- rock salt AlN with compensating vacancies on 4.17% of the cation sites and compensating vacancies on 4.17% of the N sites, no external stress, supercell composition Al₄₆N₄₆: LDA unit-cell parameter a 4.023 angstrom
- hexagonal SrCo₂Al₉ in P6/mmm, #191: r2SCAN a-axis lattice constant 7.850 angstrom, cell length c 3.899 angstrom [observed: a = 7.91, c = 3.96 Å (single crystal, X-ray diffraction)]
- Ba-substituted perovskite SrTiO₃ (1 Ba on Sr sites per 8 formula units), stress-free, space group R3, pseudocubic axes a ≤ b ≤ c: PBEsol (remark: not checked against measurements; its symmetry isn't settled) cell parameter a 3.905 angstrom, lattice constant b 3.905 angstrom, unit-cell dimension c 3.905 angstrom, formula-unit volume 59.57 Å^3, mean octahedron–anion–octahedron bond angle 173.0 deg
- Al₀.₆₇Sc₀.₃₃N in the NaCl (B1) structure containing 25% gallium on the metal sites, stress-free, Al₂₀Sc₁₆Ga₁₂N₄₈ SQS supercell, one configuration: PBEsol unit-cell parameter a 4.251 angstrom
- polar orthorhombic (Pca21) ZrO2 with Al on 18.8% of the cation sites and compensating vacancies on 4.69% of the O sites, stress-free, one quasi-random Zr26Al6O61 cell: LDA (remark: not checked against measurements; the polar phase is strongly distorted) unit-cell parameter a 5.137 angstrom, b 4.973 angstrom, cell length c 5.002 angstrom
- rock salt GaN with Sc on 4.17% of the cation sites, stress-free, one quasi-random Ga46Sc2N48 cell: PBEsol unit-cell parameter a 4.233 angstrom
- anatase polymorph of TiO₂ with 1 Dy and 1 Ta incorporated substitutionally at Ti sites for every 8 formula units, space group P1, fully optimized lattice, most stable atomic arrangement found, axes referred to ideal anatase with a ≤ b: PBEsol (remark: not checked against measurements) cell parameter a 3.783 angstrom, lattice constant b 3.842 angstrom, unit-cell dimension c 10.102 angstrom, formula-unit volume 36.71 Å^3, maximum lattice angle deviation from 90° 0.4 deg
- wurtzite AlN with Gd on 25% of the cation sites, stress-free, one quasi-random Al36Gd12N48 cell: LDA (remark: not checked against measurements) unit-cell parameter a 3.266 angstrom, cell length c 5.115 angstrom
- random bcc Mo0.75Nb0.25 alloy: r2SCAN a-axis lattice parameter 3.185 angstrom, average Mo-Mo nearest-neighbor distance 2.748 angstrom, ⟨d(Mo-Nb)⟩ 2.767 angstrom, average Nb-Nb nearest-neighbor distance 2.803 angstrom
- layered hexagonal (held flat) ZnO with uncompensated vacancies on 6.25% of the O sites, no external stress, supercell composition Zn₄₈O₄₅: PBEsol (remark: not checked against measurements) unit-cell parameter a 3.367 angstrom, cell length c 4.517 angstrom
- cation-anion co-doped bulk Al₀.₆₇Sc₀.₃₃N in the graphite-like hexagonal phase (sheets held planar, Ca replacing 4.17% of cations and O replacing 4.17% of anions), stress-free, Al₃₀Sc₁₆Ca₂N₄₆O₂ SQS supercell, one configuration: r2SCAN (remark: not checked against measurements) unit-cell parameter a 3.451 angstrom, cell length c 4.346 angstrom
- charge-compensated Al/Si co-doped polar orthorhombic HfO₂ (Pca2_1) with Al on 6.25% and Si on 3.12% of cation sites and vacancies on 1.56% of O sites, stress-free, Hf₂₉Al₂SiO₆₃ SQS supercell, one configuration: r²SCAN+rVV10 (remark: not checked against measurements) unit-cell parameter a 5.230 angstrom, b 4.972 angstrom, cell length c 5.022 angstrom
- Al₀.₇₅Sc₀.₂₅N in the NaCl (B1) structure containing 8.33% lutetium on the metal sites, stress-free, Al₃₂Sc₁₂Lu₄N₄₈ SQS supercell, one configuration: PBEsol (remark: not checked against measurements) unit-cell parameter a 4.239 angstrom
- hexagonal V₂GaC in P6₃/mmc, #194: r2SCAN a-axis lattice constant 2.917 angstrom, cell length c 12.786 angstrom [observed: a = 2.93, c = 12.84 Å (MAX phase)]
- Al₀.₇₅Sc₀.₂₅N in the NaCl (B1) structure containing 12.5% lutetium on the metal sites, stress-free, Al₃₀Sc₁₂Lu₆N₄₈ SQS supercell, one configuration: PBEsol (remark: not checked against measurements) unit-cell parameter a 4.272 angstrom
- magnesium- and oxygen-doped cubic rocksalt Al₀.₆₇Sc₀.₃₃N (4.17% of cation sites and 4.17% of anion sites, respectively), stress-free, Al₃₀Sc₁₆Mg₂N₄₆O₂ SQS supercell, one configuration: r²SCAN+rVV10 (remark: not checked against measurements) unit-cell parameter a 4.223 angstrom
- layered hexagonal Al₀.₆₇Sc₀.₃₃N alloyed with Mg and Hf (8.33% and 8.33% of the cation sublattice, respectively), flat layers imposed, stress-free, Al₂₄Sc₁₆Hf₄Mg₄N₄₈ SQS supercell, one configuration: r2SCAN (remark: not checked against measurements) unit-cell parameter a 3.493 angstrom, cell length c 4.361 angstrom
- Al₀.₈₃Sc₀.₁₇N in the NaCl (B1) structure containing 8.33% indium on the metal sites, stress-free, Al₃₆Sc₈In₄N₄₈ SQS supercell, one configuration: r2SCAN (remark: not checked against measurements) unit-cell parameter a 4.192 angstrom
- wurtzite-type Ga₀.₇₅Sc₀.₂₅N with lutetium substituted on 4.17% of the cation sites, stress-free, Ga₃₄Sc₁₂Lu₂N₄₈ SQS supercell, one configuration: HSE06 (remark: not checked against measurements) unit-cell parameter a 3.297 angstrom, cell length c 5.210 angstrom
- D024 TiNi₃: r2SCAN a-axis lattice constant 5.052 angstrom, cell length c 8.238 angstrom [observed: a = 5.11, c = 8.32 Å (DO24)]
- B3 (zinc blende) Al₀.₇₅Sc₀.₂₅N substitutionally doped with 4.17 cation% Mg and 4.17 anion% O, stress-free, Al₃₄Sc₁₂Mg₂N₄₆O₂ SQS supercell, one configuration: LDA (remark: not checked against measurements) unit-cell parameter a 4.467 angstrom
- wurtzite-type Al₀.₇₅Sc₀.₂₅N with gallium substituted on 8.33% of the cation sites, (0001) film, in-plane biaxial strain -2%, a single quasi-random Al₃₂Sc₁₂Ga₄N₄₈ configuration: r²SCAN+rVV10 (remark: not checked against measurements) unit-cell parameter a 3.159 angstrom, cell length c 5.122 angstrom
- O-substituted wurtzite Al₀.₆₇Sc₀.₃₃N (anion-site fraction 12.5%) with compensating cation vacancies (cation-site fraction 4.17%), stress-free, Al₃₀Sc₁₆N₄₂O₆ SQS supercell, one configuration: HSE06 (remark: not checked against measurements) unit-cell parameter a 3.273 angstrom, cell length c 4.962 angstrom
- L21 LuAu₂In: PBEsol a-axis lattice constant 6.809 angstrom [observed: a = 6.822 Å]